DFT results

Within r2SCAN meta-GGA, Li3Mg2Ti2B2 (P-6m2) is found to have a calculated energy gap of 0.00 eV. Within r2SCAN meta-GGA, Mn3B10 (C2/m) is found to have a maximum local magnetic moment of 0.79 Bohr magnetons, a Js of 0.00 T, a magnitude of the spin polarisation of the Fermi-level density of states of 0.0 % and an energy of the lowest non-ferromagnetic order relative to the ferromagnetic state of -13 meV per magnetic atom. Within DFT (PBE), UO2(SeO3) (P2_1/m) is found to have a volume of 17.0 Å³ per atom. Measurements on UO2(SeO3) (P21/m) find a volume of 15.22 Å³/atom (diffraction). Within r²SCAN+U, Mn6V2O11 (P-1) is found to have a volume of 14.4 Å³ per atom.